Calculated properties

tetragonal Ta2CoAl8 (space group P4/mmm); r2SCAN meta-GGA; volume 15.3 Å³ per atom
alpha-NaFeO2 (space group R-3m); r2SCAN+U; volume 10.6 Å³ per atom [experimental value: NaFeO2 (Pna21): volume 13.60 Å³/atom (diffraction)]
monoclinic Ba(VO)2(PO4)2 (space group P2_1/c); r2SCAN+U; volume 13.1 Å³ per atom [experimental value: volume 13.01 Å³/atom (diffraction)]
orthorhombic Mg4Pd5PtP6 (space group Immm); r2SCAN meta-GGA; volume 16.3 Å³ per atom